Computed values

Formula, Symmetry, Case, Theory, Remark, Result, observed
CuBC4N4 (copper(I) tetracyanoborate), P-43m, "Ru-on-Cu substitution, 1 out of 4", DD-RSH-CAM, -, theoretical largest eigenvalue gap in the neighborhood of the Fermi level 4.951 eV; theoretical HOMO-LUMO gap 4.951 eV; cell spin magnetic moment 3 Bohr magnetons; max. atomic spin moment m_s 2.090 Bohr magnetons, -
CsB2TaO6, Pmn21, -, PBEsol0, -, theoretical largest eigenvalue gap in the neighborhood of the Fermi level 5.650 eV; theoretical HOMO-LUMO gap 5.650 eV, -
V2SiO5, I4_1/amd, -, HISS, -, theoretical largest eigenvalue gap in the neighborhood of the Fermi level 3.660 eV; theoretical HOMO-LUMO gap 3.660 eV; max. atomic spin moment m_s 1.686 Bohr magnetons, -
BaSrSiO4, P21/m, "neutral O vacancy (site 1 of 3), 28-atom cell", r2SCAN+D4, -, theoretical largest eigenvalue gap in the neighborhood of the Fermi level 3.263 eV; theoretical HOMO-LUMO gap 3.263 eV, -
Cs2PtCl4 (cesium tetrachloroplatinate), P4/mmm, "Ga-on-Pt substitution, 1 out of 4", HSE06, -, theoretical largest eigenvalue gap in the neighborhood of the Fermi level 1.622 eV; theoretical HOMO-LUMO gap 1.273 eV; cell spin magnetic moment 1 Bohr magnetons; max. atomic spin moment m_s 0.325 Bohr magnetons, -
Cu2ZnSnS4, I-42m, "Au substituting for Cu, 1 in 10", HSE06, -, theoretical largest eigenvalue gap in the neighborhood of the Fermi level 1.247 eV; theoretical HOMO-LUMO gap 1.247 eV, -
HfZr2Pt4Sb4, I-42m, "neutral Zr vacancy, 33 atoms per supercell", HSE06, -, theoretical largest eigenvalue gap in the neighborhood of the Fermi level 0.618 eV; theoretical HOMO-LUMO gap 0.000 eV, -
ordered Ga0.125Al0.875Sb, P3m1, "In-on-Al substitution (site 3 of 7), 1 out of 21", r2SCAN, -, theoretical largest eigenvalue gap in the neighborhood of the Fermi level 0.848 eV; theoretical HOMO-LUMO gap 0.848 eV, -
Sc2In2GaN5, R-3m, -, HSE06, -, theoretical largest eigenvalue gap in the neighborhood of the Fermi level 2.869 eV; theoretical HOMO-LUMO gap 2.869 eV, -
SrYAuSe3, Cmcm, "P-on-Se substitution (6-fold site), 1 out of 18", CAM-B3LYP, doubtful, theoretical largest eigenvalue gap in the neighborhood of the Fermi level 2.816 eV; theoretical HOMO-LUMO gap 2.816 eV; cell spin magnetic moment 1 Bohr magnetons, -
Ag2PbGeS4, Ama2, "Br-on-S substitution (site 3 of 3), Br doping level: 4.17%", r2SCAN, -, theoretical largest eigenvalue gap in the neighborhood of the Fermi level 1.101 eV; theoretical HOMO-LUMO gap 0.000 eV, undoped Ag2PbGeS4 (Ama2): band gap 1.82 eV (absorption onset)
Ga7PAs6, R3m, "neutral As vacancy (site 2 of 6), 42 atoms per supercell", HSE06, -, theoretical largest eigenvalue gap in the neighborhood of the Fermi level 0.494 eV; theoretical HOMO-LUMO gap 0.000 eV, -